{"compound": "monoclinic yttrium chloride", "space_group": "C2/m, monoclinic", "system": "2D slab, 1-layer", "method": "DFT-LDA", "average electron effective mass [m0]": 1.64}
{"compound": "triclinic Zr₃Se₂S₄", "space_group": "P-1, triclinic", "system": "2D slab, 2 monolayers", "method": "PBE+D3(BJ)", "calculated min. direct gap [eV]": 1.253}
{"compound": "Al2PAs", "space_group": "R3m", "system": "(11-20) surface, 4.0 Å film", "method": "DFT-LDA", "conduction band minimum below the vacuum level [eV]": 3.98}
{"compound": "cubic LaBa₂PO₆", "space_group": "Fm-3m, cubic", "method": "revPBE", "calculated VBM–CBM gap [eV]": 4.28}
{"compound": "ZrTa2C3", "space_group": "P-3m1", "system": "Sc substituting for Zr, 1 in 4", "method": "optB86b-vdW", "remark": "doubtful: it includes the strain energy of another functional's geometry", "substitution energy [eV]": -0.01}
{"compound": "rhombohedral TaHfCN", "space_group": "R3m, rhombohedral", "system": "(11-20) surface, 7.9 Å thick", "method": "GGA-PBEsol", "surface energy [J m-2]": 3.30}
{"compound": "SiO2", "space_group": "I41/amd", "system": "(100) surface, 3.5 Å film", "method": "GGA-PBEsol", "calculated min. direct gap [eV]": 5.084, "measured": "bulk SiO2 (P42/mnm): optical gap 8.75 eV (single crystal, 290 K, optical absorption threshold)"}
{"compound": "tetragonal beryllium oxide", "space_group": "P4₂/mnm, tetragonal", "system": "neutral vacancy on the beryllium sublattice, 32 atoms per supercell", "method": "r2SCAN meta-GGA", "net μ_spin per cell [μB]": 2, "max. atomic spin moment m_s [μB]": 0.403}
{"compound": "Ni2SbTe2", "space_group": "P63/mmc", "system": "sheet, 2 layers", "method": "DFT-LDA", "electronic DOS in a window of about ±0.2 eV centered on the Fermi energy [states/eV per atom]": 0.500}
{"compound": "rhombohedral Zr₃C₂", "space_group": "R-3c, rhombohedral", "method": "GGA-PBEsol", "electronic DOS in a window of about ±0.4 eV centered on the Fermi energy [states/eV per atom]": 0.603}
{"compound": "Si3GeCSn", "space_group": "Cm", "method": "PET-OMat-S (machine-learned potential)", "V/N [A^3/atom]": 19.2}
{"compound": "ZrTiN2", "space_group": "R-3m", "system": "(11-20) surface, 6.3 Å film", "method": "optB88-vdW", "remark": "doubtful: it includes the strain energy of another functional's geometry", "surface energy [J m-2]": 2.99}